Calculations on GeSb2Te4 [I-4m2] with DFT-PBE yield a volume of 32.8 Å³/atom. Calculations on Sc7InN8 [P2/m] (at 3 GPa) with DFT-PBE yield a lattice constant a of 5.536 Å, a lattice constant b of 3.201 Å, a lattice constant c of 10.59 Å, a density of 4.867 g/cm³, a mean distance to the nearest neighbour of 2.239 Å and a shortest distance from Sc to its first shell of neighbours of 2.205 Å. Calculations on In3Al3P4As2 [No. 8] with PET-OMAD-S (machine-learned potential) yield a shear modulus (Hill average) of 32.72 GPa and a Young's modulus (Hill average) of 84.56 GPa. With PET-OMat-S (machine-learned potential), we obtain for Pt2Ge [P63/mmc] a volume of 16.0 Å³/atom. With DFT-PBEsol, we obtain for TlCl (thallous chloride) [No. 63] a density of 6.859 g/cm³, a mean distance to the nearest neighbour of 2.945 Å, a lattice constant a of 4.192 Å, a lattice constant b of 11.88 Å, a lattice constant c of 4.663 Å and a shortest distance from Tl to another atom of 2.945 Å. Experimentally, TlCl (Pm-3m) has a density of 7 g/cm³ (288 to 298 K). Calculations on A-site-ordered spinel CuGaCr4S8 (uniaxially strained by -1% along [111]) with DFT-PBE yield a net moment of 0.85 μB/atom. Calculations on GdNi [No. 63] with DFT-PBE yield a lattice constant a of 3.765 Å, a lattice constant b of 10.39 Å, a lattice constant c of 4.220 Å, a density of 8.684 g/cm³, a mean distance to the nearest neighbour of 2.741 Å and a shortest distance from Gd to its first shell of neighbours of 2.891 Å. When GdNi (Cmcm) is measured, a = 3.778, b = 10.365, c = 4.221 Å (diffraction, on the paper's own axes) and the density is 8705 kg/m³ (CrB type, polycrystal). With DFT (LDA), we obtain for W2Ta2Se7Te [No. 6] a density of states within about 0.4 eV of the Fermi level of 0.451 states/eV per atom. With DFT-PBE, we obtain for LuY2O4Cl [P4/mmm] a volume of 16.7 Å³/atom. Calculations on HfWO4 [No. 4] with LAK (remark: doubtful: it includes the strain energy of another functional's geometry) yield an energy of formation of -2.81 eV/atom. Calculations on K5SnAs3 [No. 14] with DFT-PBEsol yield a shortest distance from As to its first shell of neighbours of 2.633 Å and a longest distance from As to its first shell of neighbours of 2.721 Å. With PBE+D3(BJ), we obtain for Ga2AlAs3 [C2221] a hole mass (harmonic mean over directions) of 0.128 m_e and an energy relative to the I-4m2 order of 0.560 meV/atom.